Simulation summary

Within GGA-PBEsol, B2 MgTl in Pm-3m is found to have an atomic volume of 23.7 A^3/atom. As measured, it has a volume of 23.88 Å³/atom (diffraction).

Within learned potential, on a structure that it relaxed and DFT didn't, a (10-10) slab of WMoC2 in P-6m2 is found to have a N adsorption energy from a machine-learned potential (structure relaxed with the same potential) of -1.28 eV.

Within r2SCAN+rVV10, CsRbSc2O4 in P2/m is found to have an atomic volume of 15.2 A^3/atom.

Within r2SCAN+rVV10, WSiAs in C2/m is found to have a theoretical density of 9.89 g/cm^3, a cohesive energy (E_coh) of 5.52 eV per atom and an electronic density of states at the Fermi level N(EF) of 0.134 per eV per atom.

diamond (C), doped with 10^20 cm⁻³ B, grown at 1700 °C was studied in VASP (PBEsol with hybrid band edges) (remark: in holes, at the solubility limit), where its log10 of the maximum achievable doping in cm⁻³ equals 17.76.

CaY2Te4 in Fd-3m was studied in HSE, where its calculated electronic band gap equals 2.35 eV.

BiBr3 (bismuth bromide) in C2/m was studied in r2SCAN+D4, where its heat of formation equals -0.83 eV per atom. As measured, BiBr3 (P21/c) has a formation enthalpy of -271.96 kJ/mol (298 K).

Within VASP (PBE), homoepitaxial growth of Al on Al(100) strained by −2%, at 270 K and a flux of 0.05 ML s⁻¹ is found to have an energy barrier for descending a step of 0.279 eV, a log₁₀ of the surface density of islands in 1/cm² of 12.50, a bare area fraction of the seed at θ = 1 ML of 2.27 % and a fraction of atoms incorporated into the seed layer by exchange of 0.0 %.